Calculated properties

When a (11-20) slab of VNiF (vanadium nickel fluoride) (R3m) (3.9 Å thick layer) is calculated with PET-OMAD-S (machine-learned potential), the surface energy σ is 1.47 J m⁻².

We ran DFT (PBEsol) on C40 VSi2 (P6422) and found that its N(E) within ~0.2 eV of E_F is 0.592 states/eV per atom.

When GaTe0.5Se0.5 (alloy, monoclinic, C2/m) is measured, the band gap is 1.8 eV (nanostructure, photoluminescence). We ran r2SCAN+D3(BJ) on a freestanding sheet of Ga2TeSe (P-3m1) (3L) and found that its calculated smallest valence-to-conduction band gap at the same k-point is 1.351 eV.

We ran DFT (PBEsol) on a (001) slab of rocksalt NbC (4.5 Å thick layer) and found that its N(E) within ~0.2 eV of E_F is 0.360 states/eV per atom.

We ran MACE-MPA-0 (machine-learned potential) on Ga4PAs2Sb (Cm) and found that its enthalpy of formation is -0.29 eV/atom.

When a (010) slab of HfTiSi4 (hafnium titanium silicide) (Amm2) (5.4 Å thick layer) is calculated with MACE-MPA-0 (machine-learned potential), the surface energy σ is 2.04 J m⁻².

In the lab, SnO (P4/nmm) shows a volume of 17.46 Å³/atom (diffraction). We ran rev-vdW-DF2 on alpha-SnO (P4/nmm) and found that its volume per atom is 17.9 Å3/atom.

We ran DFT (PBE) on a (110) slab of zincblende HfC (F-43m) (3.6 Å thick layer) and found that its conduction band minimum below the vacuum level is 3.19 eV.

When Ge5C (I-4m2) is calculated with PW91, the N(E) within ~0.4 eV of E_F is 0.135 states/eV per atom.

We ran MACE-MPA-0+D3(BJ) (machine-learned potential) on Cd2InGa3O8 (R-3m) and found that its compression modulus is 147 GPa.

We ran DFT (PBE) on the neutral Va(As) defect (site 2 of 3) in Ga3Al2As5 (gallium aluminum arsenide) (Cm) (30 atoms/cell) (remark: doubtful) and found that its total spin moment per cell is 0.106 μB and its maximum atom-resolved spin moment is 0.006 μB.

When Y2Sc2InN5 (yttrium scandium indium nitride) (I4/mmm) is calculated with DFT (PBE), the compression modulus is 166 GPa.